Simulation summary

With DFT-r2SCAN, we obtain for ZnBeO2 in Pna2_1 a V/N of 9.0 Å³ per atom.
With DFT-r2SCAN, we obtain for Y2Ru3Ge5 in Ibam a V/N of 17.5 Å³ per atom.
Calculations on CaCu5-type YCu5 with DFT-r2SCAN yield a V/N of 14.5 Å³ per atom. Experimentally, YCu5 (P6/mmm) has a volume of 14.81 Å³/atom (diffraction).
Calculations on Ti2SnO6 in P-31m with r2SCAN+rVV10 yield a V/N of 10.7 Å³ per atom.